DFT results

Within PET-OMat-S (machine-learned potential), VC (Cmcm, no. 63) is found to have an average volume per atom of 8.4 Å3/atom. Measurements on VC (Fm-3m) find a volume of 9.14 Å³/atom (diffraction).